* ZnMnO<sub>2</sub> [C2/m]: PBE+U magnetic moment 0.00 μB per atom
* Fe<sub>5</sub>Ni<sub>3</sub> [Cmmm], (100) in-plane biaxial strain of -1.2%: SevenNet-l3i5 (machine-learned potential) energy relative to the unstrained cell 3.256 meV/atom, mean in-plane stress, positive in tension -3.733 GPa
* hcp Cu, (0001) in-plane biaxial strain of -2%: GFN1-xTB (tight binding) volume 13.7 Å³ per atom; vs experiment: unstrained Cu (Fm-3m): volume = 11.49 Å³/atom (180 K, diffraction)
* orthorhombic CsPbBr3 [Pnma], +2% uniaxial strain along [100], other dimensions held: GGA-PBEsol hole mass (harmonic mean over directions) 1.482 m_e, energy relative to the unstrained cell 0.713 meV/atom, uniaxial stress, positive in tension 0.339 GPa; vs experiment: unstrained CsPbBr3 (Pnma): hole mass = 0.26 m_e (angle-resolved photoelectron spectroscopy)
* ordered Sn<sub>0.5</sub>Si<sub>0.5</sub>O<sub>2</sub> [R-3m], external pressure of 8 GPa: GGA-PBEsol volume 21.0 Å³ per atom
* SnZn2O3 [Cm]: GGA-PBEsol mean distance from the Sn site to its 4 nearest neighbours 2.400 Å
* MgCd2Se3 [P21]: mBJ calculated smallest direct gap 2.500 eV
* cubic LaAlO<sub>3</sub>, uniaxial strain ε = -1.5% along [111]: LDA lowest optical phonon at the zone centre (negative if imaginary) 163.2 cm⁻¹
* Ga<sub>6</sub>AlN<sub>7</sub> [C2/m]: GGA-PBE (remark: doubtful) static dielectric constant 58.0
* NbTiSi<sub>4</sub> [C2/m]: WC density of states within about 0.4 eV of the Fermi level 0.388 states/eV per atom
* Sr<sub>2</sub>RuTiO<sub>6</sub> [P4/mmm], (001) in-plane biaxial strain of -0.8%: MACE-MPA-0 (machine-learned potential) volume 12.3 Å³ per atom
* Tl<sub>2</sub>TiF<sub>6</sub> [P-3m1]: LDA+U volume 14.7 Å³ per atom
* ordered AlTa<sub>0.5</sub>Nb<sub>0.5</sub>O<sub>4</sub> [Cm], uniaxially strained by -4.5% along [010], zero transverse strain: GGA-PBEsol mean distance to the nearest neighbour 1.833 Å, shortest distance from Ta to its first shell of neighbours 1.808 Å, longest distance from Ta to its first shell of neighbours 2.257 Å
* RhIr2NbO8 [Imm2]: GGA-PBEsol density 9.030 g/cm³, mean distance to the nearest neighbour 1.966 Å, lattice constant a 6.445 Å, lattice constant b 6.564 Å, lattice constant c 6.157 Å, mean distance from the Rh site to its 6 nearest neighbours 1.976 Å
* ordered ZnS<sub>0.5</sub>Se<sub>0.5</sub> [P3m1], uniaxial strain ε = -1% along [0001]: GGA-PBEsol lattice constant a 3.895 Å, lattice constant c 18.90 Å, density 4.850 g/cm³, mean distance to the nearest neighbour 2.357 Å, shortest distance from S to its first shell of neighbours 2.308 Å, longest distance from S to its first shell of neighbours 2.357 Å
* YB<sub>6</sub> [Pm-3m]: GGA-PBE bulk modulus 173 GPa; vs experiment: bulk modulus = 165.9 GPa (cubic CaB6-type, 300 K, synchrotron X-ray diffraction in diamond anvil cell)
* La<sub>5</sub>Ni<sub>6</sub>Cd<sub>11</sub> [Cmmm]: GGA-PBE formation energy -0.31 eV per atom
* GdV<sub>2</sub>Ge<sub>2</sub> [I4/mmm]: GGA-PBE density 7.564 g/cm³, mean distance to the nearest neighbour 2.639 Å, lattice constant a 3.906 Å, lattice constant c 11.64 Å, mean distance from the V site to its 4 nearest neighbours 2.536 Å
* Y<sub>2</sub>AlSi<sub>2</sub> [Immm]: PET-OMAD-S (machine-learned potential) volume 19.8 Å³ per atom; vs experiment: volume = 20.17 Å³/atom (diffraction)
* SiSn [P3m1]: LDA lowest optical phonon at the zone centre (negative if imaginary) 50.69 cm⁻¹
* LiSbS<sub>2</sub> [C2/c]: GGA-PBEsol volume 19.8 Å³ per atom
* ordered Zn<sub>2</sub>Sn<sub>0.5</sub>Si<sub>0.5</sub>O<sub>4</sub> [P2/m]: rigid-ion Morse (force field) lowest optical phonon at the zone centre (negative if imaginary) -177.3 cm⁻¹
* LiICl<sub>2</sub> [R-3m]: SCAN volume 32.7 Å³ per atom
* ordered Ge<sub>0.5</sub>Si<sub>0.5</sub>O<sub>2</sub> [F-43m], using the SnSiO<sub>4</sub> cell parameters: SCAN electron effective mass 0.38 electron masses
* CoNiO<sub>3</sub> [R-3]: PBE+U largest spin moment on one atom 1.730 μB
* YPb2Mn3O8 [P4/mmm]: r²SCAN magnetic moment 0.86 μB per atom
* Ga7PAs6 [R3]: PBEsol+D3(BJ) (remark: doubtful: it includes the strain energy of another functional's geometry) formation energy -0.28 eV per atom
* ordered W<sub>0.5</sub>Mo<sub>0.5</sub>Te<sub>2</sub> [P-6m2], external pressure of 1 GPa: GW (G0W0@PBE) calculated band gap 0.94 eV
* rock-salt SiC [Fm-3m]: r²SCAN (remark: doubtful: it includes the strain energy of another functional's geometry) formation energy 0.48 eV per atom; vs experiment: SiC (cubic, beta, F-43m): formation enthalpy = -65.3 kJ/mol (298.15 K)
* ordered Hf<sub>0.5</sub>Zr<sub>0.5</sub>TiNbN<sub>3</sub> [P3m1], (0001) in-plane biaxial strain of +2.4%: GGA-PBEsol strain normal to the (0001) plane -2.307 %
* MoN [P6<sub>3</sub>mc]: GGA-PBEsol lattice constant a 2.935 Å, lattice constant c 6.196 Å, density 7.903 g/cm³, mean distance to the nearest neighbour 1.969 Å; vs experiment: MoN (hexagonal): density = 9.2 g/cm³ (298 K)
* NbRuSb [F-43m], using the NbCoSb cell parameters: MACE-MPA-0 (machine-learned potential) (remark: without LO-TO splitting) highest zone-center phonon 274 cm⁻¹